{"compound": "Mg₅Se₂Te₃", "space_group": "I4̄m2", "method": "DFT-HSE06", "calculated smallest direct gap [eV]": 3.049, "VRH shear modulus G [GPa]": 14.67, "E_VRH [GPa]": 39.33, "stiffness matrix element C11 [GPa]": 65.81, "stiffness matrix element C12 [GPa]": 24.11, "stiffness matrix element C13 [GPa]": 35.49}
{"compound": "Na3SeH", "space_group": "Pm-3m", "method": "r2SCANh", "calculated smallest direct gap [eV]": 4.334}
{"compound": "Na4BaP2", "space_group": "R-3m", "system": "on the lattice of Na4BaAs2", "method": "evGW@r2SCAN", "calculated smallest direct gap [eV]": 1.500}
{"compound": "SnHfZn₂O₆", "space_group": "R3", "method": "evGW0@r2SCAN", "calculated smallest direct gap [eV]": 4.842}
{"compound": "AgNCO", "space_group": "Cmcm", "system": "biaxial ε∥ = +1%, (100) plane", "method": "HSE06+D3", "remark": "doubtful: it relaxed to a cell whose proportions differ from the given one's by over 8%", "calculated smallest direct gap [eV]": 3.691, "strain energy per atom [meV atom⁻¹]": 0.265, "direction-averaged in-plane stress σip (positive for tension) [GPa]": 0.275}
{"compound": "Al₃In₃NP₅", "space_group": "P3m1", "system": "P = 3 GPa", "method": "DFT-HSE06", "calculated smallest direct gap [eV]": 0.358}
{"compound": "Sr4BaS5", "space_group": "I4/mmm", "method": "revM06", "calculated smallest direct gap [eV]": 4.737}
{"compound": "Cs₂Ge₂O₃", "space_group": "R3̄m", "method": "DFT (LDA)", "calculated smallest direct gap [eV]": 0.901}
{"compound": "Zn₃MgO₄", "space_group": "P4̄m2", "method": "PBE0", "calculated smallest direct gap [eV]": 3.629, "expt.": "Mg0.25Zn0.75O (alloy, wurtzite, P63mc): band gap = 3.8 eV (film, 300 K, optical absorption)"}
{"compound": "AlRbSiO₄", "space_group": "I4̄", "system": "lattice fixed to that of KAlSiO₄", "method": "DFT-PBEsol", "calculated smallest direct gap [eV]": 4.835}
{"compound": "ScBaLiSb₂", "space_group": "I4̄m2", "method": "DFT-HSE06", "calculated smallest direct gap [eV]": 1.116, "direction-averaged hole mass mh (harmonic mean) [m₀]": 0.405}
{"compound": "CrGe₂", "space_group": "P6₂22", "method": "B3LYP", "calculated smallest direct gap [eV]": 1.502}